First-principles data

vdW-DF2 gives VF5 (P4/n) a frequency of the lowest Γ-point optical mode (negative values denote imaginary frequencies) of 48.98 cm⁻¹.

rSCAN gives Sn3Ge3Pb2 (R3m) a D(E) averaged from about 0.2 eV below to about 0.2 eV above E_F of 0.105 states/eV per atom.

HSE06 gives Ag3PS4 (I-42m) (remark: doubtful: it includes the strain energy of another functional's geometry) a heat of formation of -0.3 eV/atom.

MACE-MPA-0 (machine-learned potential) predicts that Mg2ZnCdSe4 (I-4, #82) has a heat of formation of -1.0 eV/atom.

Experiment gives BI3 (P63/m) at ambient pressure a volume of 38.48 Å³/atom (diffraction). vdW-DF-C09 gives boron triiodide (P63/m, #176) (at 6 GPa) a V/N of 28 Å3/atom.

PBEsol gives Na2La2SSe3 (P3m1, #156) an orientationally averaged effective hole mass (harmonic average) of 0.796 m_e, a VRH shear modulus G of 15.53 GPa, a Hill-averaged Young's modulus of 40.93 GPa, a single-crystal elastic constant C11 of 78.31 GPa and a single-crystal elastic constant C12 of 24.95 GPa.

r²SCAN gives SrAg2AlGe (Imm2, #44) a frequency of the lowest Γ-point optical mode (negative values denote imaginary frequencies) of 57.18 cm⁻¹.

r²SCAN predicts that Ag2ZnTiS4 (I-4, #82) has a m_e* of 0.84 m_e.

HISS predicts that La4O (Pm-3m, #221) (-2.4% (110) biaxial strain, out-of-plane dimension fixed) has a calculated band-gap energy of 0.0 eV.

SevenNet-l3i5+D3(BJ) (machine-learned potential) predicts that Zn3S2Se (R3m) (+1.5% biaxial strain in the (0001) plane) has a V/N of 21 Å3/atom.

r²SCAN predicts that Ba2PdCu (Amm2, #38) has an isotropic aggregate V_S of 1.465 km/s and an elastic-constant Debye temperature T_D of 153.8 K.

r²SCAN gives GePb2Te3 (P-3m1, #164) a V/N of 32 Å3/atom.

Experiment gives Nb3In (Pm-3n) at ambient pressure a = 5.304 Å (annealed). r²SCAN gives beta-W-type Nb3In (at 6 GPa) a lattice constant a of 5.248 Å, a crystal density of 9.043 g/cm^3, a nearest-neighbor distance averaged over all atoms of 2.701 Å, a minimum first-shell coordination distance d_min of In of 2.934 Å, a first-shell In bond distance (max.) of 2.934 Å and a volume change of -3.431 %.

PET-MAD-S 1.6 (machine-learned potential) predicts that ordered AlAs0.5Sb0.5 (R3m, #160) (+1% axial strain in the [11-20] direction) has a V/N of 26 Å3/atom.

r²SCAN predicts that Sc5Al2N7 (R-3m) (+1.5% biaxial strain in the (0001) plane, other dimensions held) has a calculated minimum direct band gap of 1.798 eV.

PBEsol on HSE06 bands with spin–orbit coupling gives ZrSnO4 (I-4m2, #119) a mean mobility of electrons over crystal directions at 300 K of 151.5 cm2/V·s, an electron mobility in the ab plane at 300 K of 157.0 cm2/V·s and an electron mobility (∥ c, 300 K) of 140.3 cm2/V·s.